{"compound": "ordered Cd₀.₅Zn₀.₅Cl₂", "system": "2D sheet", "method": "WC", "valence band maximum below the vacuum level [eV]": 7.96}
{"compound": "Ga₃Te₂Se", "space_group": "No. 12", "system": "2D sheet, 2-layer slab", "method": "PBE+D3(BJ)", "valence band maximum below the vacuum level [eV]": 5.06}
{"compound": "monoclinic AlNbO₄", "space_group": "No. 12", "system": "(0 0 1) facet, 12.3 Å thin film", "method": "PBE", "valence band maximum below the vacuum level [eV]": 6.92}
{"compound": "Zn₃STe₂", "space_group": "No. 8", "system": "(0 1 0) facet, 18.9 Å thin film", "method": "HSE06@PBE", "valence band maximum below the vacuum level [eV]": 5.63}
{"compound": "ordered Na₀.₇₅Li₀.₂₅S", "space_group": "No. 187", "system": "(112̄0) facet, 10.8 Å thin film", "method": "PBE", "valence band maximum below the vacuum level [eV]": 4.20}
{"compound": "BiSbTe3", "space_group": "P21/m", "system": "sheet, 1 layer", "method": "PBE+D3(BJ)", "valence band maximum below the vacuum level [eV]": 5.11}
{"compound": "MgGeN₂", "space_group": "No. 160", "system": "(112̄0) facet, 8.0 Å thin film", "method": "r2SCAN+D3(BJ)", "valence band maximum below the vacuum level [eV]": 5.12}
{"compound": "monoclinic CoAs₂", "system": "(0 1 0) facet, 11.6 Å thin film", "method": "PBE", "valence band maximum below the vacuum level [eV]": 4.92}
{"compound": "Ba₂PtH₆", "space_group": "No. 64", "system": "(1 1 0) facet, 8.2 Å thin film", "method": "HSE06", "valence band maximum below the vacuum level [eV]": 4.36}
{"compound": "ordered In₀.₅Ga₀.₅N", "space_group": "No. 156", "system": "(112̄0) facet, 10.1 Å thin film", "method": "HSE06@PBE", "valence band maximum below the vacuum level [eV]": 6.08}
{"compound": "ordered In₀.₅Ga₀.₅P", "space_group": "No. 156", "system": "(112̄0) facet, 8.0 Å thin film", "method": "HSE06", "valence band maximum below the vacuum level [eV]": 5.83}
{"compound": "BiSb₃SeTe₅", "space_group": "No. 8", "system": "(0 1 0) facet, 4.3 Å thin film", "method": "HSE06@PBE", "valence band maximum below the vacuum level [eV]": 5.44}
{"compound": "AlBN₂", "space_group": "No. 156", "system": "(112̄0) facet, 10.0 Å thin film", "method": "LDA", "valence band maximum below the vacuum level [eV]": 5.34}
{"compound": "rutile TiO2", "space_group": "P42/mnm", "system": "(110) surface, 6.4 Å film", "method": "PBE", "valence band maximum below the vacuum level [eV]": 7.57, "lab value": "ionisation energy = 8 eV ((110) face)"}
{"compound": "MgCdSe2", "space_group": "R3m", "system": "(11-20) surface, 8.5 Å film", "method": "revPBE+D3(BJ)", "valence band maximum below the vacuum level [eV]": 5.97}
{"compound": "Cs₂SnI₆ double perovskite", "system": "(1 1 1) facet, 7.0 Å thin film", "method": "PBE+D3", "valence band maximum below the vacuum level [eV]": 5.78, "lab value": "Cs2SnI6 (Fm-3m): ionisation energy = 5.94 eV (powder, 300 K, UPS)"}
{"compound": "In2GaAsP2", "space_group": "Cc", "system": "(010) surface, 12.3 Å film", "method": "PBEsol", "valence band maximum below the vacuum level [eV]": 5.14}
{"compound": "rutile-type SiO₂", "system": "(0 0 1) facet, 6.7 Å thin film", "method": "PBEsol", "valence band maximum below the vacuum level [eV]": 6.85, "lab value": "SiO2 (amorphous): ionisation energy = 9.4 eV"}
{"compound": "InAl₂AsSb₂", "space_group": "No. 156", "system": "(112̄0) facet, 4.4 Å thin film", "method": "LDA", "valence band maximum below the vacuum level [eV]": 5.25}
{"compound": "SrS", "system": "(001) film, about 9 Å thick", "method": "LDA", "valence band maximum below the vacuum level [eV]": 4.72}
{"compound": "CaMg₂Sb₂", "space_group": "No. 164", "system": "(0001) facet, 22.7 Å thin film", "method": "PBE", "valence band maximum below the vacuum level [eV]": 3.90}
{"compound": "cotunnite (PbCl₂)", "system": "(0 1 0) facet, 9.0 Å thin film", "method": "PBEsol", "valence band maximum below the vacuum level [eV]": 7.03}
{"compound": "lonsdaleite (C)", "space_group": "P63/mmc", "system": "(0001) surface, 8.3 Å film, hydrogen-capped", "method": "LDA", "valence band maximum below the vacuum level [eV]": 3.56}
{"compound": "ZnSiPAs", "space_group": "No. 9", "system": "(0 1 0) facet, 3.9 Å thin film", "method": "AM05", "valence band maximum below the vacuum level [eV]": 5.47}
{"compound": "Cd₂ZnS₃", "space_group": "No. 156", "system": "(112̄0) facet, 4.1 Å thin film", "method": "PBE+D3(BJ)", "valence band maximum below the vacuum level [eV]": 6.09}
{"compound": "ordered GaSe₀.₅S₀.₅", "space_group": "No. 164", "system": "2D sheet, 3-layer slab", "method": "vdW-DF2", "remark": "doubtful", "valence band maximum below the vacuum level [eV]": 5.85}
{"compound": "PbSO3", "space_group": "P21/m", "system": "(010) surface, 8.1 Å film", "method": "HSE06@PBE", "valence band maximum below the vacuum level [eV]": 6.78}
{"compound": "ordered Cd₀.₅Hg₀.₅Te", "space_group": "No. 156", "system": "(112̄0) facet, 11.5 Å thin film", "method": "PBEsol", "valence band maximum below the vacuum level [eV]": 5.15}
{"compound": "ordered Ge₀.₇₅Si₀.₂₅", "space_group": "No. 160", "system": "(112̄0) facet, 5.9 Å thick hydrogen-passivated film", "method": "LDA", "valence band maximum below the vacuum level [eV]": 4.74}
{"compound": "HfSiC₂", "space_group": "No. 156", "system": "(112̄0) facet, 6.7 Å thin film", "method": "WC", "valence band maximum below the vacuum level [eV]": 3.80}
{"compound": "GeS", "system": "2D sheet", "method": "PBE0@PBE", "valence band maximum below the vacuum level [eV]": 5.94}
{"compound": "Hf3S5Se", "space_group": "Cm", "system": "sheet, 1 layer", "method": "optB88-vdW", "valence band maximum below the vacuum level [eV]": 6.36}